* Fe13O15 in P-1: r2SCAN+U volume 10.6 Å^3/atom
* Tl2TeS4 in P2_1/c: r2SCAN+rVV10 heat of formation -0.15 eV/atom
* Cs12SrHg11Sb12Se36 in Cm: HSEsol calculated E_gap 1.80 eV
* Pt3CuAl in Cmmm: r2SCAN heat of formation -0.60 eV/atom
* Y3Rh5Ga2 in R-3m: r2SCAN area-averaged γ of the equilibrium crystal shape (ECS) 1.65 J/m², fraction of the Wulff shape covered by the predominant {hkl} family 22 %, flatness of the crystal's equilibrium form 1, degree of elongation of the equilibrium particle shape 1.02, particle sphericity from the Wulff construction 0.97, formation energy at a particle size of 5 nm -0.674 eV/atom
* Sc2PtSi in Fm-3m: r2SCAN net magnetization 0.00 Bohr magnetons per atom
* dihafnium sulfide (Hf2S) in C2/m: r2SCAN net magnetization 0.00 Bohr magnetons per atom
* Ca3Ga3N5 in P-1: r2SCAN volumetric mass density 4.37 g cm⁻³, decomposition energy (negative if stable) 35 meV/atom, cohesive energy per atom 4.36 eV/atom
* UZr2N3 in C2/m: r2SCAN heat of formation -1.81 eV/atom
* Mn24Fe5 in Fmm2: r2SCAN (remark: the magnetic order is undecided) highest magnetic moment on any atom 3.49 Bohr magnetons, magnetisation μ_0M 0.00 T, absolute DOS spin polarization at E_F 0.00 %
* Sc5SbSe4 in Immm, (105) facet: r2SCAN E_surf 0.45 J/m²
* HfRh3Ge2 in P63/mmc, (10-12) surface: r2SCAN vacuum work function 4.30 eV
* Sr3Ga2O6 in I4/mmm, neutral vacancy on the O sublattice (V_O): r2SCAN+rVV10 M_tot(with vacancy) − M_tot(pristine) 0.00 Bohr magnetons
* CsGdSiS4 in P212121: an estimate of Ce³⁺'s light (PBEsol ΔSCF and a learned potential's force constants, scaled to measurement) predicted energy of the 5d–4f luminescence of Ce³⁺ 2.69 eV
* YHf15Ti16Al16 in P-3m1: r2SCAN bulk modulus B_0 109 GPa
* Hg3SeS2 in C2: r2SCAN+rVV10 volumetric mass density 8.37 g cm⁻³, decomposition energy (negative if stable) 4 meV/atom, cohesive energy per atom 2.09 eV/atom
* indium monoselenide (InSe) in P-3m1: r2SCAN+rVV10 heat of formation -0.65 eV/atom; vs lab value: InSe (rhombohedral, R3m): formation enthalpy -118 kJ/mol (298 K)
* AgMgGaTe3 in Cm, (51-2) facet: r2SCAN+rVV10 E_surf 0.41 J/m²
* Pb27Ti2RuO33 in P1: r2SCAN+rVV10 (remark: the magnetic order is undecided) net magnetization 0.03 Bohr magnetons per atom
* NaPt3Ga2 in P6/mmm: r2SCAN with the RPA's correction mean formation energy of a set of vacancies (RPA-corrected) 1.30 eV
* ScIn7Al24P32 in P-43m: r2SCANh heat of formation -0.68 eV/atom
* Ta4CoNi in I422: r2SCAN net magnetization 0.00 Bohr magnetons per atom
* Ba19In9N9 in C2/m: HSE06 calculated E_gap 0.00 eV
* Y5ScN6 in C2/m, (131) surface: r2SCAN+rVV10 electron affinity (semilocal DFT) 2.97 eV, semilocal ionization energy 3.47 eV